Computed values

Sn<sub>2</sub>SiGeO<sub>8</sub> [Pmmn]; MACE-MPA-0 (machine-learned potential); average volume per atom: 10.7 Å3/atom
scandium aluminate [R3c], uniaxially strained by -1% along [1-100]; SCAN; orientationally averaged effective hole mass (harmonic average): 1.139 m0
MgCuF<sub>3</sub> [P2/m]; mBJ; electron effective mass m*: 1.01 m0
Mo<sub>2</sub>CuNiAl<sub>8</sub> [P4/mmm], (100) in-plane biaxial strain of -3.6%, no out-of-plane cell relaxation; PET-MAD-S 1.6 (machine-learned potential); ΔE vs. the undeformed cell: 39.21 meV atom⁻¹; average in-plane stress (tensile positive): -11.12 GPa
Au [Fm-3m]; EAM (force field); Voigt–Reuss–Hill shear modulus: 27.54 GPa; Hill Young's modulus E<sub>H</sub>: 78.32 GPa; c<sub>11</sub>: 186.6 GPa; c<sub>12</sub>: 157.5 GPa; c<sub>44</sub>: 42.22 GPa; Poisson's ratio (Voigt–Reuss–Hill average): 0.422 [lab value: shear modulus = 28 GPa (fcc, 293 K), Young's modulus = 80 GPa (fcc, 293 K), C11 = 186 GPa (fcc), C12 = 157 GPa (fcc, single crystal, 298 K), C44 = 42 GPa (fcc), Poisson's ratio = 0.42]
Ti3V3C2N4 [C2/m]; PBE; shortest Ti–neighbor distance in the first coordination shell: 2.053 Å; longest center-to-vertex distance in the Ti coordination polyhedron: 2.189 Å
ReMoTe<sub>4</sub> [P-6m2]; rev-vdW-DF2; average volume per atom: 25.5 Å3/atom
Li2NiW2O8 [P-1], -1% biaxial strain in the (010) plane; PBE; longest center-to-vertex distance in the W coordination polyhedron: 2.284 Å; perpendicular strain ε<sub>⊥</sub> along the (010) normal: 0.705 %
rutile hafnium oxide [P4<sub>2</sub>/mnm]; PW91 (remark: doubtful: it includes the strain energy of another functional's geometry); E − E<sub>fluorite</sub>: -50.61 meV atom⁻¹
zinc-blende AlP [F-43m]; r²SCAN; Voigt–Reuss–Hill shear modulus: 52.12 GPa; Hill Young's modulus E<sub>H</sub>: 131.3 GPa; c<sub>11</sub>: 138.1 GPa; c<sub>12</sub>: 67.36 GPa; c<sub>44</sub>: 67.59 GPa
YGa<sub>2</sub>AlN<sub>4</sub> [Pm]; PBEsol; calculated minimum vertical band gap: 2.235 eV
wurtzite GaSb [P63mc], +2.4% uniaxial strain along [11-20]; PBEsol; a: 4.309 Å; cell parameter along the c axis: 7.072 Å; theoretical density: 5.508 g/cc; average nearest-neighbor distance ⟨d<sub>NN</sub>⟩: 2.644 Å; shortest Sb–neighbor distance in the first coordination shell: 2.644 Å; longest center-to-vertex distance in the Sb coordination polyhedron: 2.663 Å [lab value: unstrained GaSb (zincblende, F-43m): density = 5.6 g/cm³ (300 K)]
GaAl<sub>2</sub>N<sub>3</sub> [Immm], (001) plane strained biaxially by +1%; PBE; longest center-to-vertex distance in the Ga coordination polyhedron: 2.118 Å; perpendicular strain ε<sub>⊥</sub> along the (001) normal: -0.311 %
TaW<sub>3</sub> [Pm-3n], (110) in-plane biaxial strain of +2%, no out-of-plane cell relaxation; EAM (force field); ΔE vs. the undeformed cell: 25.77 meV atom⁻¹; average in-plane stress (tensile positive): 11.87 GPa
antifluorite sodium selenide [Fm-3m]; r2SCAN+D4; average volume per atom: 25.8 Å3/atom [lab value: volume = 26.31 Å³/atom (diffraction)]
Mo<sub>3</sub>VS<sub>8</sub> [Imm2], uniaxially strained by +1.5% along [001]; LDA; calculated band-gap energy: 0.00 eV
CuCo7 [P4/mmm]; SevenNet-l3i5 (machine-learned potential); ΔE<sub>f</sub>: 0.05 eV/atom
18R-zinc sulfide [R3m]; PBEsol; orientationally averaged effective hole mass (harmonic average): 0.386 m0 [lab value: ZnS (phase not stated): hole mass = 0.57 m_e (average weighted mass)]
Ag<sub>2</sub>NiSn [Pm]; PBEsol; shortest Sn–neighbor distance in the first coordination shell: 2.618 Å; longest center-to-vertex distance in the Sn coordination polyhedron: 3.039 Å
SnCSi<sub>2</sub>Te<sub>8</sub> [P3m1]; r²SCAN (remark: doubtful: it includes the strain energy of another functional's geometry); ΔE<sub>f</sub>: 0.64 eV/atom
Pd2Ni2SiGe3 [Pm], +1% biaxial strain in the (001) plane; PBE; calculated band-gap energy: 0.00 eV
SnSiCO<sub>6</sub> [P2]; SevenNet-0+D3(BJ) (machine-learned potential) (remark: without LO-TO splitting); highest Γ-point phonon frequency: 1185 cm^-1
LuCu<sub>6</sub>Al<sub>6</sub> [Immm]; PBE; density of electronic states g(E) within roughly 0.4 eV on either side of the Fermi level: 0.279 states/eV per atom
dicobalt phosphide [Fm-3m], (001) plane strained biaxially by +0.75%; PET-OMat-S (machine-learned potential); average volume per atom: 11.5 Å3/atom [lab value: unstrained Co2P (Pnma): volume = 10.92 Å³/atom (diffraction)]